DFT results

Crystal  Symmetry  Case  Theory  Remark  Calculated minimum vertical band gap [eV]  lab value
Sc$_2$ZnSnO$_6$ (scandium zinc tin oxide)  P-6m2  -  DFT (PBE)  -  0.614  -
diamond (C)  -  -  DFT (PBEsol)  -  5.583  smallest direct gap 7.3 eV (diamond)
PbTiO3  R3m  +2% uniaxial strain along [0001], other dimensions held  GW (G0W0@PBE)  -  3.943  -
ordered Ge$_{0.5}$Si$_{2.5}$N$_4$  R-3m  -  HSE06 hybrid DFT  -  3.673  -
In$_5$AlP$_3$As$_3$  P3m1  +1.8% shear strain between [11-20] and [1-100]  HSE06@PBE  -  0.982  -
AgSbO3  Fd-3m  -  DFT (PBEsol)  -  0.148  optical gap 2.3 eV (at room temperature, by spectroscopic ellipsometry, on a polished pressed pellet)
CdHgZnTe$_3$ (cadmium mercury zinc telluride)  P3m1  -  DFT (PBE)  doubtful: the gap is so narrow that the bands may be crossed or inverted  0.028  -
SnMgS$_2$ (tin magnesium sulfide)  P4mm  at 2 GPa  MS2  -  1.125  -
wurtzite AlAs  -  -  GW (G0W0@PBE)  -  2.556  AlAs (F-43m): smallest direct gap 3.13 eV (Γ point)
HgMg$_2$SeTe$_2$  P3m1  -1.2% biaxial strain in the (0001) plane  HSE06@PBE  -  1.175  -
WGeO$_4$  Pnna  +1% biaxial strain in the (010) plane  HSE06@PBE  -  2.530  -
YGe$_2$SbTe$_5$  P3m1  -  HSEsol  -  0.812  -